Cs2OsO2F4 [C2/m] by PBEsol → average volume per atom 18.6 Å^3/atom
Mg2SnS3O [Cm] by r2SCAN → calculated E_g (direct) 0.764 eV
Mg2PH [R-3m] by WC (remark: doubtful) → direction-averaged hole mass m_h (harmonic mean) 0.468 m0
ordered In0.6Ga0.4As [I-4m2], cell parameters taken from In3Ga2P5 by r2SCANh → calculated band-gap energy 1.35 eV
MgTiZn [P4/nmm] by r2SCAN+SOC → average volume per atom 17.5 Å^3/atom
Tl3In2Cl2Br3 [Cm], -2.4% biaxial strain in the (001) plane by r2SCAN → E_strain 2.503 meV atom⁻¹, mean in-plane stress (negative in compression) -0.468 GPa
BaCa4Cd [P4/mmm] by r2SCAN → cell length a 3.966 Å, unit-cell edge length c 15.66 Å, mass density 2.763 g/cm3, mean NN distance 3.646 Å, average bond length from Cd to its 8 closest atoms 3.333 Å
Mg3N2 (magnesium nitride) [P6_3/mmc] by HSE12 → calculated band-gap energy 2.96 eV [measured: Mg3N2 (Ia-3): band gap 2.8 eV]
ScAsO4 (scandium arsenate) [P2/c] by r2SCAN (remark: without LO-TO splitting) → highest-frequency Γ mode without LO–TO splitting 809 cm^-1
ordered In0.6Al0.4P0.8Sb0.2 [R3m] by SCAN+rVV10 → calculated band-gap energy 0.00 eV
LuTlSSe [P-6m2] by PBEsol → average volume per atom 25.3 Å^3/atom
Sc6Ga2O [Fm-3m] by HSE06 → calculated band-gap energy 0.00 eV